Computed values

VMn2Co3Ge3 in Ima2; r2SCAN meta-GGA; shear modulus G 71 GPa; Young's modulus E 182 GPa
tetragonal ScHgTe in P4/nmm; r2SCAN meta-GGA; K0 59 GPa
orthorhombic ScGdO₃; r²SCAN, with HSE06's ε∞; ε(0) 25.9; vs expt.: static permittivity = 23.8 (capacitance at room temperature)
trigonal Cu₂Mg₂Ca₃Sb₄ in P3̄m1; r2SCAN meta-GGA; net magnetization 0.00 μ_B/atom
hexagonal Fe₁₂Tb₂As₇ in P6̄, double counting: fixed, bands: r2scan, kelvin: 600; r²SCAN+DMFT at 600 K with a fixed double counting; relative resistivity variation (assumed scattering rate 1/τ → 0.1/τ) 1 %; DMFT power factor in the paramagnetic state at 600 K 0.3 μW/(cm K²); paramagnetic-state electron thermal conductivity at 600 K from dynamical mean-field theory 7.1 W/(m K)
BaCa2O3 in P-3m1; DD-RSH-CAM with spin-orbit coupling; calculated Eg 5.21 eV
monoclinic Al₄Zn₃BeSb₄Te₄ in Pm, wavelength: 248; HSE06 with independent particles, at long wavelengths; zero-frequency refractive index n(0) from HSE06 bands in the IPA 2.86; long-wavelength birefringence in the independent-particle approximation with HSE06 bands 0.021
monoclinic Ge₂Te₃ in C2; r2SCAN meta-GGA; electronic part of the relative permittivity at the r²SCAN level 9.84
monoclinic GaScLa₂O₆ in P2₁/c; HSE06 hybrid DFT; net magnetization 0.00 μ_B/atom
tetragonal HfF₄ in I4/mmm; optB86b-vdW; net magnetization 0.00 μ_B/atom
KB4N4 in R3m; r²SCAN+rVV10; heat of formation -1.20 eV/atom
Ni4GaGe3 in Pmc21; r2SCAN meta-GGA; net magnetization 0.00 μ_B/atom